Simulation summary

K2SrMg2S4 in C2/m; r²SCAN; lowest Γ-point phonon frequency excluding acoustic modes (imaginary reported as negative): 53.95 1/cm
In2AlP2Sb in Cm; PBE0; calculated minimum direct band gap: 1.749 eV
4H-SnS2, (0001) plane strained biaxially by -1%; r2SCAN+D3(BJ); lowest Γ-point phonon frequency excluding acoustic modes (imaginary reported as negative): 25.93 1/cm; orientation-averaged phonon thermal conductivity at 300 K: 12.00 W/mK; 300 K lattice thermal conductivity (LTC) transverse to the c axis: 17.20 W/mK; lattice contribution to the c-axis thermal conductivity at 300 K: 1.604 W/mK; isotropic average of the lattice thermal conductivity tensor at 300 K in the absence of isotopic disorder: 12.33 W/mK; vs experiment: SnS2 (P-3m1): thermal conductivity = 3.45 W/(m K) (nanostructure, 16 nm, in the basal plane, 295 K, microfabricated thermoelectric measurement platform)
Nb2AuC in R-3m; r²SCAN; average volume per atom: 15.0 Å³/atom